{"formula": "CdI2-type SiS2", "sg": "P-3m1", "xc": "DFT-LDA", "volume [Å³ per atom]": 17.4, "lab value": "SiS2 (I-42d): volume = 21.34 Å³/atom (diffraction)"}